Calculated properties

Compound & Space group & Case & Functional & Remark & Result & experiment \\
\hline
C15b Laves phase MgCu4Sn & - & [110] axis strained uniaxially by -2% & PBEsol & - & calculated energy band gap 0.00 eV & - \\
PrMn5Ga7 & Cm & - & PBE & - & heat of formation -0.21 eV atom⁻¹ & - \\
MoW3Se8 & - & sheet & r²SCAN & - & a 6.636 Å; average nearest-neighbor distance ⟨dNN⟩ 2.534 Å; height difference Δz between the highest and lowest atoms 3.322 Å; minimum distance from Se to its nearest neighbors 2.533 Å; d_max from Se to its first coordination shell 2.538 Å & - \\
ordered Hf0.25Ti0.75O2 & Cmmm & biaxial ε∥ = +3%, (010) plane & PBE & - & a 6.821 Å; b 6.604 Å; lattice constant c 6.260 Å; volumetric mass density 5.301 g/cc; average nearest-neighbor distance ⟨dNN⟩ 2.007 Å; minimum distance from Hf to its nearest neighbors 2.077 Å & - \\
AlWMo2 & P2/m & biaxial ε∥ = -0.8%, (100) plane & EAM (force field) & - & strain-induced change in total energy 2.217 meV per atom; average in-plane stress (tensile positive) -2.731 GPa & - \\
HfGeSi4N8 & I-4 & - & PBE & - & CBM effective mass 0.56 m_0 & - \\
CuAu-ordered AlGaAs2 & P-4m2 & +1% uniaxial strain along [100] & LDA & - & volume 22.2 Å³ per atom & - \\
LaOBiS2 & - & 2D form & HSE06@PBE & - & calculated Eg (direct) 1.309 eV & - \\
rock-salt MgS & - & - & PET-OMat-S (machine-learned potential) & - & volume 17.8 Å³ per atom & volume 17.61 Å³/atom (diffraction) \\
Al6P5N & P31m & +1.2% biaxial strain in the (0001) plane & PBEsol & - & a 6.531 Å; lattice constant c 6.054 Å; volumetric mass density 2.456 g/cc; average nearest-neighbor distance ⟨dNN⟩ 2.183 Å; minimum distance from N to its nearest neighbors 1.935 Å; d_max from N to its first coordination shell 1.966 Å & - \\
CaZnO2 & P3m1 & biaxial ε∥ = -1.5%, (11-20) plane & HSE06 & - & calculated energy band gap 3.28 eV & - \\
HfZr2GeO8 & Pmm2 & - & mBJ & - & reciprocal of the direction-averaged inverse hole effective mass 1.593 m_0 & - \\
V2S2SeTe & P3m1 & at the lattice parameters of Mo2S2SeTe & PBE+D3(BJ) & - & average nearest-neighbor distance ⟨dNN⟩ 2.442 Å; mean bond length between the V site and its 6 nearest neighbours 2.474 Å & - \\
In2CO & R3m & - & PBE & - & heat of formation -0.06 eV atom⁻¹ & - \\
IrCu & R-3m & - & PBEsol & - & volumetric mass density 16.41 g/cc; average nearest-neighbor distance ⟨dNN⟩ 2.609 Å; a 2.662 Å; lattice constant c 12.65 Å; min. NN distance for Ir 2.609 Å & - \\
Sr2OsH6 & Fm-3m & - & PBEsol & - & calculated energy band gap 2.33 eV & - \\
Ba2BiTaO6 & R-3 & -3% biaxial strain in the (0001) plane, other dimensions held & r²SCAN & - & CBM effective mass 0.51 m_0 & - \\
Ni2GaAs & Pmc21 & +3% shear strain between [010] and [001] & PBE & - & average nearest-neighbor distance ⟨dNN⟩ 2.363 Å; minimum distance from Ga to its nearest neighbors 2.371 Å; d_max from Ga to its first coordination shell 2.584 Å & - \\
SnGeTe2 & Cm & - & revPBE & - & lowest zone-center optical phonon frequency (negative if imaginary) 60.28 cm⁻¹ & - \\
KGdCr2O6 & P4/mmm & at the lattice parameters of KGdMo2O6 & PBE & - & average DOS within approximately ±0.2 eV of the Fermi level 0.622 states/eV per atom; largest local spin magnetic moment μ_spin 6.789 μB & - \\
GaAl3PSbAs2 & Amm2 & - & vdW-DF2 & doubtful: it includes the strain energy of another functional's geometry & heat of formation -0.53 eV atom⁻¹ & - \\
ordered Ge0.125Si0.875C & P3m1 & - & PET-OMat-S (machine-learned potential) & - & volume 10.7 Å³ per atom & - \\
LaFeSi & P4/nmm & +0.5% uniaxial strain along [110] & r²SCAN & - & calculated energy band gap 0.00 eV & - \\
RuPtPd2Si4 & Pm & - & BLYP & - & calculated energy band gap 0.00 eV & - \\